Computed values

Measurements on unstrained ZnS (15-layer polytype, R3m) find a volume of 19.85 Å³/atom (diffraction). We ran PET-MAD-S 1.6 (machine-learned potential) on 15R-zinc(II) sulfide (space group No. 160) (+3% biaxial strain in the (0001) plane) and found that its mean atomic volume is 20.4 Å³/atom.
When monoclinic intermetallic Au8MnCu3 (space group No. 12) is calculated with HISS, the magnetic moment is 0.40 μ_B/atom.
When rhombohedral zinc aluminum hafnium oxide (ZnAl2HfO6) (space group No. 146) is calculated with HSE06, the calculated band gap E_g is 6.09 eV.
We ran SCAN on CdHg3SSeTe2 (space group Amm2) (remark: doubtful: it includes the strain energy of another functional's geometry) and found that its alloy formation enthalpy from the Amm2 parent compounds Hg4SSeTe2 and Cd4SSeTe2 is -2.854 meV/atom.
We ran PBEsol on monoclinic potassium magnesium copper sulfide (KMgCuS2) (space group No. 13) (at 4.5 GPa) (remark: without LO-TO splitting) and found that its highest optical phonon frequency at Γ is 437 cm-1.
When TlPbTeBr (space group R3m) (on the lattice of TlPbTeCl) is calculated with DSH, the calculated band gap E_g is 1.29 eV.
When tetragonal silver indium bromide (AgInBr4) (space group No. 82) (at 3 GPa) is calculated with PET-MAD-S 1.6 (machine-learned potential), the lowest ω_opt(Γ) (< 0 if imaginary) is 39.94 cm-1.
When orthorhombic potassium lithium oxide (KLiO) (space group No. 64) (+1.5% shear strain between [100] and [010]) is calculated with evGW0@r²SCAN, the calculated band gap E_g is 5.06 eV.
We ran HSE06 on trigonal beryllium zinc telluride (BeZn2Te3) (space group No. 156) (at 1 GPa) and found that its lowest ω_opt(Γ) (< 0 if imaginary) is 40.89 cm-1.
When tetragonal intermetallic WCo2Ni (space group No. 139) is calculated with r2SCAN, the a-axis length is 3.613 angstrom, the cell parameter along the c axis is 6.992 angstrom, the theoretical density is 13.11 g/cm^3 and the mean distance to the closest neighbouring atom is 2.514 angstrom.
When monoclinic As1 Li2 P1 Zn2 (space group No. 8) (+2.4% uniaxial strain along [100]) is calculated with r²SCANh, the calculated direct band gap is 1.869 eV.
We ran PET-OMat-S (machine-learned potential) on AgSbTe (space group C2/m) and found that its ΔH_f is -0.05 eV/atom.
We ran PBEsol on tetragonal Al1 Ga2 N1 P2 (space group No. 119) (-1.2% biaxial strain in the (001) plane) and found that its mean atomic volume is 16.7 Å³/atom.
In the lab, P0.5As0.5 (alloy, Cmce) at ambient pressure shows a band gap of 0.26 eV (absorption edge from polarised infrared reflection). When trigonal As1 P1 (space group No. 164) (at 2 GPa) is calculated with HSE06+D3(BJ), the calculated band gap E_g is 0.00 eV.
When cubic intermetallic ScTiMn4 (space group No. 216) (-3% biaxial strain in the (111) plane) is calculated with PBEsol+SOC, the magnetic moment is 0.24 μ_B/atom.
When orthorhombic Ge1 O8 Si2 Ti1 (space group No. 71) (+0.8% biaxial strain in the (001) plane) is calculated with r²SCAN+D3(BJ), the strain energy is 2.841 meV/atom and the average in-plane normal stress (+ tensile, − compressive) is 6.392 GPa.
We ran PBEsol on tetragonal strontium titanium nickel arsenide (SrTiNiAs2) (space group No. 119) and found that its elastic constant C33 is 86.32 GPa, its elastic constant C44 is 28.79 GPa, its isotropic Poisson ratio (VRH) is 0.307, its longitudinal wave velocity of the polycrystalline aggregate is 4.433 km/s, its polycrystalline transverse sound velocity is 2.341 km/s and its θ_D from elastic constants is 289.3 K.
Measurements on CuFeO2 (R-3m) find a volume of 11.41 Å³/atom (diffraction). We ran AM05 on delafossite cuprous ferrite (remark: doubtful: it relaxed to a cell whose proportions differ from the given one's by over 8%) and found that its mean atomic volume is 9.7 Å³/atom.
When trigonal C3 Mo4 N3 Ta2 (space group No. 156) is calculated with r²SCAN+SOC, the mean atomic volume is 10.3 Å³/atom.
When monoclinic magnesium zinc cadmium selenide (Mg4ZnCdSe6) (space group No. 12) is calculated with PBEsol (remark: without LO-TO splitting), the highest optical phonon frequency at Γ is 316 cm-1.
We ran PET-OMAD-S (machine-learned potential) on tetragonal copper zinc hafnium selenide (Cu2ZnHfSe4) (space group No. 82) and found that its mean atomic volume is 22.4 Å³/atom.
When Ga2Te5 (space group I4/m) (-2.4% biaxial strain in the (001) plane) is calculated with r2SCAN, the strain component in the direction normal to (001) is 0.729 %.
We ran r²SCAN+rVV10 on Pt2S2SeTe (space group Pm) and found that its mean atomic volume is 20.4 Å³/atom.
We ran LDA on Ti4Bi2Sb5As (space group Amm2) and found that its D(E) averaged from about 0.4 eV below to about 0.4 eV above E_F is 0.433 states/eV per atom and its alloy formation enthalpy from the Fmm2 parent compounds Ti2BiSb3 and Ti2BiAs3 is 12.32 meV/atom.
When tetragonal intermetallic LaTiPd2 (space group No. 123) is calculated with HSE06, the D(E) averaged from about 0.2 eV below to about 0.2 eV above E_F is 0.511 states/eV per atom and the avg. Fermi velocity v_F is 5.915 10⁵ m/s.
We ran r2SCAN on rhombohedral Cd3 Pb2 S1 Te4 (space group No. 160) (remark: without LO-TO splitting) and found that its highest optical phonon frequency at Γ is 246 cm-1.
We ran r2SCAN on rhombohedral intermetallic Mo2Cr3Fe (space group No. 166) (-1.5% uniaxial strain along [11-20]) and found that its D(E) averaged from about 0.2 eV below to about 0.2 eV above E_F is 1.325 states/eV per atom, its strain energy is 2.348 meV/atom and its uniaxial stress (+ tensile, − compressive) is -4.232 GPa.
We ran PBEsol+SOC on tetragonal calcium molybdenum oxide (CaMo2O4) (space group No. 141) and found that its magnetic moment is 0.00 μ_B/atom.
When La6MoO12 (space group R-3) (at 6 GPa) is calculated with PBEsol, the lowest ω_opt(Γ) (< 0 if imaginary) is 88.84 cm-1, the average ε_∞ is 5.135, the polarization-averaged long-wavelength refractive index is 2.266 and the double refraction (n_e − n_o) is -0.081.
When CaMoN2 (space group P63/mmc) is calculated with GW (G0W0 from r²SCAN), the calculated band gap E_g is 0.51 eV.
We ran r2SCAN on orthorhombic intermetallic HfV2Al3In (space group No. 42) and found that its ΔH_f is -0.26 eV/atom.
We ran rev-vdW-DF2+U+SOC on GdIr2Si2 (space group I4/mmm) (+2% biaxial strain in the (001) plane, other dimensions held) and found that its magnetic moment is 0.00 μ_B/atom.